LDA gives a P dopant on a N site (PN) (next to 5 Ti and 1 Zr) in ordered Zr0.2Ti0.8N (I4/m, no. 87) (1 in 15) (remark: doubtful: it includes the strain energy of another functional's geometry) a substitutional energy of 4.15 eV. HSE06 predicts that the (100) face of Zn6S5Se (C2, no. 5) (5.7 Å film) has an average distance from each atom to its closest neighbor of 2.299 angstrom, a vertical distance between the film's topmost and bottommost nuclei of 4.075 angstrom and a smallest interatomic separation of 2.265 angstrom. HISS gives stannite-type Cu2ZnGeSe4 a calculated energy gap between occupied and unoccupied states of 1.237 eV. In the lab, ZrPdSn (F-43m) shows a volume of 21.05 Å³/atom (diffraction). r2SCAN predicts that ZrPdSn (P63/mmc) has a cell volume per atom of 19.3 Å3/atom. GFN1-xTB (tight binding) gives a Cl dopant on a S site (ClS) (site 3 of 3) in TaMo3S6Se2 (P-6m2, no. 187) (1 in 18) (remark: doubtful: it relaxed to a cell whose proportions differ from the given one's by over 8%) a N(E) within ~0.4 eV of E_F of 0.348 states/eV per atom. PBEsol gives Pb3Sn2HgTe6 (Pm, no. 6) a N(E) within ~0.4 eV of E_F of 0.247 states/eV per atom. HSE06 gives a Pb dopant on a Mo site (PbMo) (site 1 of 4) in TaMo3 (P4/mmm, no. 123) (1 in 24) (remark: doubtful) a substitutional energy of 2.69 eV. r2SCAN predicts that the (110) surface of Sc3Ru2Al (P4/mmm) (4.6 Å film) has an average distance from each atom to its closest neighbor of 2.630 angstrom, a vertical distance between the film's topmost and bottommost nuclei of 2.393 angstrom and a smallest interatomic separation of 2.556 angstrom. PBEsol gives the (100) face of SnS (I4/m, no. 87) (11.1 Å film) an E_surf of 0.10 J m-2. r2SCAN gives a Ni dopant on a Pt site (NiPt) (14-fold site) in CaSc2Pt3 (P4/mmm, no. 123) (1 in 12) a N(E) within ~0.4 eV of E_F of 0.492 states/eV per atom. r2SCAN predicts that the (101) face of MgZr2Au3 (P4/mmm, no. 123) (11.9 Å film) has an average distance from each atom to its closest neighbor of 2.830 angstrom, a vertical distance between the film's topmost and bottommost nuclei of 11.10 angstrom and a smallest interatomic separation of 2.765 angstrom. PBEsol gives BiSbAsP (P1) a formation enthalpy of 0.03 eV per atom. r2SCAN gives MnSnNi6 (Fm-3m, no. 225) a ρ of 9.118 g/cm³, an average distance from each atom to its closest neighbor of 2.568 angstrom, an a-axis length of 7.262 angstrom, a mean separation ⟨d⟩ between manganese and its 12 closest neighbors of 2.568 angstrom and a mean separation ⟨d⟩ between tin and its 12 closest neighbors of 2.568 angstrom. HSEsol predicts that a Si dopant on a Sn site (SiSn) in thoreaulite (Ta2SnO6) (1 in 4) has a calculated largest energy gap near the Fermi level of 1.972 eV and a calculated energy gap between occupied and unoccupied states of 1.972 eV. HSE06 gives the neutral Cd self-interstitial (Cd_i) in Cd6S5Se (Pmmm, no. 47) (24-atom cell) a calculated largest energy gap near the Fermi level of 0.738 eV and a calculated energy gap between occupied and unoccupied states of 0.000 eV. HSE06 gives Co6PtNi2Al3 (P-1, no. 2) a N(E) within ~0.4 eV of E_F of 0.287 states/eV per atom, a degree of spin polarisation around E_F of -14.87 % and a highest spin magnetic moment among all atomic sites of 1.991 μ_B. HSE06 predicts that RuPtNi3Al3 (Amm2) has a cell volume per atom of 12.4 Å3/atom. r2SCAN gives Se substituting for N in Li8N2Te (I41md) (1 in 8) a substitutional energy of -0.03 eV. r2SCAN gives a neutral Co-on-Pt antisite in Ca2CoPtN (P4/mmm) (30-atom cell) (remark: doubtful: the cells may be in different spin or electronic states, so their differences needn't come from the stated change) a N(E) within ~0.4 eV of E_F of 0.356 states/eV per atom. HSE06 predicts that the (100) surface of RuIn3 (Pnma) (3.6 Å film) (remark: doubtful: it includes the strain energy of another functional's geometry) has an E_surf of 0.82 J m-2. rVV10 predicts that a sheet of TeAsCl (P63mc) (1 layer) has a hole conductivity effective mass (directional harmonic mean) of 1.005 m_e. HSE06 gives an I dopant on a Te site (ITe) (site 5 of 6) in Cd2ZnTe3 (Pm, no. 6) (1 in 12) a calculated largest energy gap near the Fermi level of 1.483 eV and a calculated energy gap between occupied and unoccupied states of 0.000 eV. HSE06 predicts that Zr2W2C3 (R-3m, no. 166) has a N(E) within ~0.2 eV of E_F of 0.278 states/eV per atom. N12 predicts that an O dopant on a C site (OC) in Ni3C (R-3c, no. 167) (1 in 8) has a N(E) within ~0.4 eV of E_F of 0.624 states/eV per atom.